DFT results

- TiPt₂Cu(100) (I4/mmm, tetragonal), 3.9-Å-thick slab: r2SCAN meta-GGA surface energy per unit area 2.31 J/m^2
- Zr2Si2TeS (P4mm): PET-OMat-S (machine-learned potential) volume per atom 20.0 Å3/atom
- Mg₂CdZn₂Te₅(100) (I4̄m2, tetragonal), 8.9-Å-thick slab: DFT (PBEsol) conduction band minimum below the vacuum level 3.59 eV
- zinc-blende BAs, Cu replacing B, substituted fraction x = 1/27: HSE06 hybrid DFT calculated largest spacing between adjacent energy levels near the Fermi level 1.168 eV, calculated energy separation between the highest filled and lowest empty states 0.000 eV [lab value: undoped BAs (zincblende, F-43m): band gap = 1.83 eV (single crystal, UV-Vis transmission)]
- Zn₃SeTe₂ (P6₃mc, hexagonal): DFT-LDA (remark: doubtful: it includes the strain energy of another functional's geometry) formation energy per atom -0.32 eV/atom
- Sc4Rh2Ga (R-3m), (0001) surface, 21.8 Å film: r2SCAN meta-GGA surface energy per unit area 1.10 J/m^2
- Rb4HCl2Br (P2/m), neutral Cl vacancy (site 1 of 2), 32-atom cell, from the pure elements: DFT (PBEsol) defect formation energy 4.42 eV
- Sr₃NBi(112̄0) (P6₃/mmc, hexagonal), 7.2-Å-thick slab: r2SCAN meta-GGA conduction band minimum below the vacuum level 2.40 eV
- Ca₂Pd₄Ge₃Si (P4̄m2, tetragonal), neutral antisite Ge on the Ca sublattice, 30-atom host supercell: r2SCAN meta-GGA average outward displacement of the defect's nearest neighbors 0.006 Å, maximum displacement of a host atom from its unrelaxed position 0.114 Å
- Ba2Bi5As (Cm): DFT-LDA (remark: doubtful: it includes the strain energy of another functional's geometry) mixing enthalpy with respect to C2/m BaAs₃ and C2/m BaBi₃ 32.30 meV per atom
- Sr₂CaZn₉ (C2/m, monoclinic), neutral Sr monovacancy, 36-atom cell, chemical potentials of the pure elements: PET-OMat-S (machine-learned potential) defect formation energy 0.88 eV
- SmPdP (P6₃/mmc, hexagonal), Co replacing Pd, substituted fraction x = 1/8: DFT (PBEsol) (remark: doubtful) unit-cell parameter a 4.095 Å, lattice parameter c 7.958 Å, ⟨d⟩ from the doped site to its 3 NNs 2.223 Å, relative variation of the volume per atom -1.320 %
- TaWGe (P31m, trigonal), Nb replacing Ta, substituted fraction x = 1/9: r2SCAN meta-GGA N(E) within ~0.4 eV of E_F 0.383 states/eV per atom
- Sr₃YZn₄ (P4/mmm, tetragonal): HISS calculated energy band gap 0.00 eV
- NaBaHgBi (F4̄3m, cubic), neutral Ba monovacancy, 32-atom cell, chemical potentials of the pure elements: r2SCAN meta-GGA defect formation energy 3.34 eV
- SrCuGe (I41md): HSEsol N(E) within ~0.2 eV of E_F 0.361 states/eV per atom